Calculated properties

Crystal  Symmetry  System  Functional  Remark  Result  observed
LiSbSn(100) surface  Cmc2₁, no. 36  4.3-Å-thick slab  DFT-PBE  doubtful: it includes the strain energy of another functional's geometry  surface energy 0.41 J/m²  -
CdPbS₂(112̄0) surface  R3̄m, no. 166  8.0-Å-thick slab  HSE06@PBE  -  electron affinity 3.30 eV  -
LiBaBi  P-6m2  (11-20) surface, 12.1 Å film  DFT-HSE06  -  ionization potential 3.17 eV  -
Ge₃S₄Sn  Pm, no. 6  -  rev-vdW-DF2  -  computed widest gap near the Fermi level 0.941 eV; computed gap between filled and empty levels 0.941 eV  Ge0.75Sn0.25S (Pnma): band gap = 1.4 eV (nanostructure, diffuse reflectance)
B₈CrMo  P1̄, no. 2  -  DFT-PBEsol  -  density of states within about 0.4 eV of the Fermi level 0.115 states/eV per atom  -
Ga3As2Sb  P3m1  Te substituting for Sb (site 1 of 2), 1 in 6  DFT-r2SCAN  -  lattice constant a 4.134 Å; lattice constant c 20.25 Å; mean distance from the doped site to its 4 nearest neighbours 2.705 Å; change in volume per atom 0.858 %  -
AlAs₃Ga₂(010) surface  Imm2, no. 44  6.1-Å-thick slab  PET-OMAD-S (machine-learned potential)  -  surface energy 0.65 J/m²  -
Ga₃O₆Sc  R3, no. 146  -  MACE-MPA-0 (machine-learned potential)  -  formation energy -2.31 eV per atom  -
NbS₈TaW₂  -  sheet  DFT-PBE  -  density of states within about 0.4 eV of the Fermi level 0.420 states/eV per atom; mean in-plane Young's modulus of the sheet 116.8 N/m; energy of mixing from NbWS4 and TaWS4 as such sheets -0.405 meV/atom  -
L10 FeNi(110) surface  -  10.5-Å-thick slab  DFT (LDA)  -  density of states within about 0.2 eV of the Fermi level 1.010 states/eV per atom; largest spin moment on one atom 2.819 μB  -
α-cesium chloride(110) surface  -  5.6-Å-thick slab  DFT-r2SCAN  -  surface energy 0.18 J/m²  -
S₄Se₂Sn₃  P3̄m1, no. 164  -  SCAN  -  computed widest gap near the Fermi level 1.026 eV; computed gap between filled and empty levels 1.026 eV  -